Computed values

WMoS4 [R3m] was studied in r2SCAN meta-GGA, where its calculated widest gap near the Fermi level equals 0.910 eV and its calculated gap between filled and empty levels equals 0.910 eV. In experiments on Mo0.5W0.5S2 (R3m), the optical gap is 1.87 eV (nanostructure, 1 layer, 295 K, reflectance contrast).

Within DFT (PBE), neutral H in an interstitial position (H<sub>i</sub>) in orthorhombic SiC [Amm2] (biaxially strained by +3% in the (001) plane (ordered-cell indices), supercell of 32 atoms) is found to have a calculated widest gap near the Fermi level of 0.339 eV and a calculated gap between filled and empty levels of 0.000 eV. In experiments on undoped SiC (α (hexagonal), P63mc), the band gap is 3.0 eV.

willemite-II Si<sub>3</sub>N<sub>4</sub> was studied in r2SCAN+rVV10, where its calculated widest gap near the Fermi level equals 4.673 eV and its calculated gap between filled and empty levels equals 4.673 eV. In the lab, Si3N4 (amorphous) shows a band gap of 5.0 eV (298 K).

Within PBE+D3, orthorhombic SrPbGeO<sub>4</sub> [P2<sub>1</sub>2<sub>1</sub>2<sub>1</sub>] is found to have a calculated widest gap near the Fermi level of 3.474 eV and a calculated gap between filled and empty levels of 3.474 eV.

monoclinic ordered YTa<sub>0.5</sub>Nb<sub>0.5</sub>O<sub>4</sub> [C2] was studied in HSE06@PBE, where its calculated widest gap near the Fermi level equals 5.634 eV and its calculated gap between filled and empty levels equals 5.634 eV.

A neutral O vacancy (2-fold site) in NaH6Al3Se2O14 [R-3m] (26-atom cell) was studied in DFT (PBE), where its calculated widest gap near the Fermi level equals 3.447 eV and its calculated gap between filled and empty levels equals 3.447 eV.

Within HSE06@PBE, tetragonal ordered AlSb<sub>0.5</sub>As<sub>0.5</sub> [P-4m2] is found to have a calculated widest gap near the Fermi level of 1.318 eV and a calculated gap between filled and empty levels of 1.318 eV.

Ta at the Nb position (Ta<sub>Nb</sub>) in monoclinic KNbCl<sub>6</sub> [P2<sub>1</sub>] (sublattice concentration 1/4) was studied in DFT (PBE), where its calculated widest gap near the Fermi level equals 2.156 eV and its calculated gap between filled and empty levels equals 2.156 eV.

Within r2SCAN meta-GGA, a neutral In-on-Al antisite in InAlP2 [P-4m2] (32-atom cell) (remark: doubtful) is found to have a calculated widest gap near the Fermi level of 1.773 eV. Experimentally, In0.5Al0.5P (zincblende random alloy, F-43m) has a smallest direct gap of 2.6 eV (film, low-temperature optical absorption).

Within PBE0@PBE, orthorhombic ordered Mg<sub>0.75</sub>Zn<sub>0.25</sub>F<sub>2</sub> [Immm] is found to have a calculated widest gap near the Fermi level of 8.975 eV and a calculated gap between filled and empty levels of 8.975 eV.

Within HSE06 hybrid DFT, rhombohedral LaAuO<sub>2</sub> [R-3m] is found to have a calculated widest gap near the Fermi level of 3.763 eV and a calculated gap between filled and empty levels of 3.763 eV.

Within DFT-LDA, rhombohedral KBe<sub>2</sub>BO<sub>3</sub>F<sub>2</sub> [R32] is found to have a calculated widest gap near the Fermi level of 6.001 eV and a calculated gap between filled and empty levels of 6.001 eV. When it is measured, the optical gap is 8.43 eV (UV absorption edge).

P substituting for Te (3-fold site) in a sheet of Sb2SeTe2 (1 in 14) was studied in DFT (PBEsol), where its calculated widest gap near the Fermi level equals 0.759 eV and its calculated gap between filled and empty levels equals 0.000 eV.

Within HSE06 hybrid DFT, a neutral Zr vacancy defect (Vac<sub>Zr</sub>) in orthorhombic ordered Zr<sub>0.25</sub>Ti<sub>0.75</sub>O<sub>2</sub> [Cmmm] (48-site supercell) is found to have a calculated widest gap near the Fermi level of 2.455 eV, a calculated gap between filled and empty levels of 0.145 eV and a largest spin moment on one atom of 0.495 μB.

A neutral O vacancy defect (Vac<sub>O</sub>) in a sheet of Tl<sub>2</sub>O (36-site supercell) was studied in HSE06 hybrid DFT, where its calculated widest gap near the Fermi level equals 0.538 eV, its calculated gap between filled and empty levels equals 0.266 eV, its net spin moment of the cell equals 0.000 μB and its largest spin moment on one atom equals 0.000 μB.

Within revTPSS, CsCaH3 [R-3m] (under -1% of biaxial strain in the (111) plane (on the ordered crystal's own axes)) is found to have a calculated widest gap near the Fermi level of 3.438 eV and a calculated gap between filled and empty levels of 3.438 eV.

trigonal ordered WS<sub>0.5</sub>Se<sub>0.5</sub>Te [P3m1] was studied in r2SCAN+D3(BJ), where its calculated widest gap near the Fermi level equals 0.586 eV and its calculated gap between filled and empty levels equals 0.586 eV.

A neutral Mg antisite on the Cr site (Mg<sub>Cr</sub>) in orthorhombic MgCrO<sub>4</sub> [Cmcm] (36-site supercell) was studied in DFT (PBEsol), where its calculated widest gap near the Fermi level equals 0.790 eV and its calculated gap between filled and empty levels equals 0.000 eV.

Within WC, As substituting for Si in SrCaSi [Pnma] (25% As) is found to have a calculated widest gap near the Fermi level of 0.346 eV and a calculated gap between filled and empty levels of 0.000 eV.

Within HSE06@PBE, a neutral Se interstitial in In5GaSe5S [P3m1] (36-atom cell) is found to have a calculated widest gap near the Fermi level of 0.948 eV and a calculated gap between filled and empty levels of 0.948 eV.

Within HSE06@PBE, cubic Be<sub>4</sub>TeO<sub>7</sub> [F-43m] (remark: doubtful) is found to have a calculated widest gap near the Fermi level of 3.297 eV.

A neutral P vacancy (V(P)) (next to 4 Al) in orthorhombic InGaAl4P6 [C222] (24-atom cell) was studied in HSEsol, where its calculated widest gap near the Fermi level equals 1.177 eV and its calculated gap between filled and empty levels equals 0.000 eV.

Neutral H in an interstitial position (H<sub>i</sub>) in 2H-AlP (36-site supercell) was studied in DFT-LDA, where its calculated widest gap near the Fermi level equals 1.705 eV and its calculated gap between filled and empty levels equals 0.000 eV. As measured, undoped AlP (F-43m) has a band gap of 2.45 eV (300 K).

Pb at the In position (Pb<sub>In</sub>) in tetragonal InSi<sub>2</sub>TaO<sub>8</sub> [I-4m2] (sublattice concentration 1/4) was studied in optB86b-vdW, where its calculated widest gap near the Fermi level equals 1.647 eV and its calculated gap between filled and empty levels equals 0.000 eV.